DFT results

YRu2AsSi (I4mm, #107); MS2; average volume per atom 16.7 Å^3/atom
LuGdO4 (Cm, #8); DFT-r2SCAN; directional harmonic mean hole mass ⟨1/mh*⟩⁻¹ 2.208 m_0; largest local spin magnetic moment μ_spin 6.750 μB
Sr2CoO3 (Immm, #71), keeping the Ca2CoO3 lattice; DFT-HSE06; magnetization M 0.17 μ_B/atom
In3Ga5Sb8 (R3m); DFT-r2SCAN; theoretical bandgap 0.00 eV
BaSrZnTeO6 (Cm, #8); SG4 (remark: doubtful); directional harmonic mean hole mass ⟨1/mh*⟩⁻¹ 1.288 m_0
Cu2HgSiSe4 (I-42m, #121), under biaxial strain of -4.5% in the (001) plane; DFT-r2SCAN; strain energy 22.60 meV per atom; average of the two in-plane principal stresses (tension taken as positive) -3.719 GPa
CsKH2Cl4 (I422); DFT-PBEsol; elastic stiffness constant C44 4.65 GPa; GH 3.76 GPa; Young's modulus E in the Hill approximation 10.39 GPa; Poisson's ratio νH in the Hill approximation 0.382
Co6SiGe2 (P-62m, #189); LDA (VWN); magnetization M 0.46 μ_B/atom
Ra4SO3 (C2/m, #12); HISS; theoretical bandgap 2.68 eV
Ga3AlAs2Bi2 (P3m1, #156); DFT (LDA) (remark: doubtful: it includes the strain energy of another functional's geometry); E_form -0.08 eV/atom
NaAg4Br5 (I4/mmm, #139), under biaxial strain of -1.6% in the (001) plane; GFN1-xTB (tight binding); strain energy 3.440 meV per atom; average of the two in-plane principal stresses (tension taken as positive) -1.454 GPa
zinc(II) selenide (ZnSe) (P6_222, #180); rVV10; theoretical bandgap 0.25 eV [observed: ZnSe (cubic, F-43m): band gap = 2.8 eV]
Li6Br2ICl3 (P1, #1); PET-OMat-S+D3(BJ) (machine-learned potential); polycrystalline transverse sound velocity 1.604 km/s; elastic-constant Debye temperature TD 190.3 K
Mg2HfTiO6 (R3, #146); DFT-HSE06; average volume per atom 10.8 Å^3/atom
Mg5PdAl (P4/mmm), on the lattice of Mg5PdIn; PBEsol+SOC; density of states N(E) averaged over approximately EF ± 0.2 eV 0.345 states/eV per atom
ordered Rb0.5K2.5P (P3m1, #156); Hartree-Fock; average volume per atom 39.7 Å^3/atom
MgNi2Ga (P4/mmm, #123); SOGGA; lowest optical phonon frequency at Γ (imaginary shown as negative) 144.0 1/cm
Y4N3 (Pm-3m, #221); DFT-HSE06; average volume per atom 16.7 Å^3/atom
Ag2B2STe2Se (C2, #5); DFT-PBEsol (remark: without LO-TO splitting); top zone-centre optical mode 631 1/cm
Na3Ca3AsSb2 (P-62m, #189); r2SCAN+D4+SOC (remark: doubtful); electron band mass 0.30 m_0
Mn2SnS4 (Cmmm, #65), under +1.5% shear between [010] and [100]; DFT (LDA); density of states N(E) averaged over approximately EF ± 0.2 eV 0.154 states/eV per atom; largest local spin magnetic moment μ_spin 4.329 μB; strain energy 0.526 meV per atom; stress in shear 0.626 GPa
Ni2AuCu3 (P4/mmm); DFT-HSE06; B0 155 GPa
Hg2CuSbS4 (I-42m); DFT-HSE06; theoretical bandgap 1.20 eV
Cs2RbTlCl4 (I4/mmm, #139), [001] axis strained uniaxially by -2%; PET-OMAD-S (machine-learned potential) (remark: without LO-TO splitting); top zone-centre optical mode 154 1/cm
TiSi4C5 (I-4, #82); DFT-PBEsol (remark: doubtful); directional harmonic mean hole mass ⟨1/mh*⟩⁻¹ 1.197 m_0
ZnHgIn2F10 (P-1); DFT-PBEsol (remark: without LO-TO splitting); top zone-centre optical mode 547 1/cm
zinc-blende ZnS (F-43m), +0.8% biaxial strain in the (110) plane; vdW-DF3-opt1; average volume per atom 19.5 Å^3/atom [observed: unstrained ZnS (F-43m): volume = 20.51 Å³/atom (diffraction)]
In2GaBSbP3 (Pmm2, #25); PBEsol+D3 (remark: doubtful: it includes the strain energy of another functional's geometry); mixing energy relative to In2GaBSb4 and In2GaBP4 in the Pmm2 structure 1.810 meV per atom
MoRh (P4/mmm, #123); DFT (LDA); average volume per atom 14.0 Å^3/atom
VIrRhZn (Imm2); DFT-HSE06; average volume per atom 13.4 Å^3/atom
ScBiO2I2 (P4mm, #99); r2SCAN+D3(BJ); theoretical Eg^dir 2.829 eV
Ba3BPO3 (P63/mmc); DFT-PBEsol; static dielectric constant κ 16.2